Simulation summary

hexagonal VFeBi (P6$_{3}$/mmc) by HSE06 (remark: doubtful: the cell isn't fully relaxed) → volume 20.0 Å³/atom
monoclinic Sr$_{2}$Mg$_{2}$Ag$_{2}$Si$_{3}$Ge (C2) by r²SCAN → volume 21.3 Å³/atom
Ga6PAs4Sb (Pmm2) by PBEsol → volume 23.1 Å³/atom
tetragonal BSi$_{2}$Sb (I$\bar{4}$2d) by PET-OMAD-S (machine-learned potential) → volume 18.2 Å³/atom
trigonal Mg$_{2}$LaAs$_{2}$ (P$\bar{3}$m1) by AM05 → volume 23.6 Å³/atom
AgAlO2 (P63/mmc), +0.75% uniaxial strain along [1-100] by PBEsol → volume 11.0 Å³/atom; vs observed: unstrained AgAlO2 (P63/mmc): volume = 11.09 Å³/atom (diffraction)
tetragonal SrCa$_{5}$Ge$_{2}$O$_{2}$ (I4/mmm) by PBEsol → volume 21.1 Å³/atom
orthorhombic Mg$_{2}$PN$_{3}$ (Cmc2$_{1}$) by r²SCAN+D3(BJ) → volume 10.6 Å³/atom; vs observed: volume = 10.87 Å³/atom (diffraction)
orthorhombic Y$_{4}$As$_{3}$S (Cmmm) by PET-OMAD-S (machine-learned potential) → volume 22.9 Å³/atom
orthorhombic TiTaCu$_{2}$ (Pmmm) by LDA → volume 13.6 Å³/atom
YSc5WO12 (P1) by PBEsol → volume 11.5 Å³/atom
hexagonal ZrNbTiN$_{3}$ (P6$_{3}$22) by PBEsol → volume 10.9 Å³/atom
tetragonal Rb$_{2}$HgGeSe$_{4}$ (I$\bar{4}$2m) by PET-OMAD-S (machine-learned potential) → volume 28.8 Å³/atom
rhombohedral Al$_{5}$P$_{3}$AsSb (R3m) by r²SCAN → volume 22.6 Å³/atom
BeZn3S2Se2 (R3m) by PET-OMAD-S (machine-learned potential) → volume 19.4 Å³/atom
tetragonal Pd$_{2}$PtAl (P4/mmm) by HSE03 → volume 14.5 Å³/atom
tetragonal Mg$_{2}$Y$_{2}$AgAu$_{3}$ (I4mm) by PET-OMAD-S (machine-learned potential) → volume 20.0 Å³/atom
hexagonal CaZnOS (P6$_{3}$mc), +0.75% uniaxial strain along [11-20] by r²SCAN → volume 17.3 Å³/atom
Fr2AgGaF6 (Fm-3m, #225) by HSE03 → volume 18.2 Å³/atom
tetragonal HfVAl (P4/nmm) by PBEsol → volume 16.8 Å³/atom
orthorhombic WS$_{3}$ (Imma) by SCAN+rVV10 → volume 19.0 Å³/atom
tetragonal V$_{4}$GaGe (P4/mmm), -2% biaxial strain in the (001) plane by mBEEF → volume 13.1 Å³/atom
hexagonal Ti$_{4}$ZnInO$_{2}$ (P$\bar{6}$m2) by HSE06 → volume 13.5 Å³/atom
orthorhombic Ti$_{2}$Ga (Cmcm) by PET-MAD-S 1.6 (machine-learned potential) → volume 16.1 Å³/atom; vs observed: Ti2Ga (P63/mmc): volume = 16.15 Å³/atom (diffraction)